DFT results

Crystal, Symmetry, System, Method, Remark, Result, experimental value
rock-salt LiCl, Fm-3m, -, GW (G0W0 from LDA), -, calculated electronic band gap 9.10 eV, band gap 9.4 eV
ordered In0.25Ga0.75N, "P3m1, #156", at the lattice parameters of InAl3N4, r2SCAN, -, electron band mass 0.17 m_0, -
SnSi2, Cm, on the lattice of GeSi2, PBEsol, -, ⟨d_NN⟩ 2.339 angstrom; average distance from the Sn site to its 4 nearest neighbors 2.474 angstrom, -
CdO (cadmium oxide), "Fm-3m, #225", +1.6% [110] uniaxial strain, r2SCAN, -, strain energy 1.361 meV per atom; uniaxial tensile stress (negative in compression) 2.169 GPa, -
In2GaSb3, Imm2, -, PBEsol, without LO-TO splitting, highest optical phonon frequency at Γ 204 cm-1, -
CoNiAl intermetallic, "Cm, #8", (001) plane strained biaxially by +2%, PBE, -, magnetic moment per atom 0.26 Bohr magnetons per atom, -
SrFe2F8 (strontium iron fluoride), "I422, #97", -, r2SCAN, -, magnetic moment per atom 0.00 Bohr magnetons per atom, -
Rb3Lu2P3, R-3m, -, PET-OMAD-S (machine-learned potential), -, formation enthalpy -0.40 eV/atom, -
AuSn2Sb2 (gold tin antimonide), "C2/c, #15", -, LAK, -, DOS near E_F (about ±0.2 eV) 0.381 states/eV per atom, -
Bi2Te3 (bismuth telluride), -, "sheet, isotropic in-plane strain of +1.5%", LDA, without LO-TO splitting, highest optical phonon frequency at Γ 148 cm-1, -
NbN, Fm-3m, -, r2SCAN, doubtful: it includes the strain energy of another functional's geometry, formation enthalpy -1.11 eV/atom, NbN (phase not stated): formation enthalpy -235.9 kJ/mol (298 K)
ordered Ge0.5Si0.5O2, "F-43m, #216", -, PBEsol, -, formation enthalpy -2.22 eV/atom, -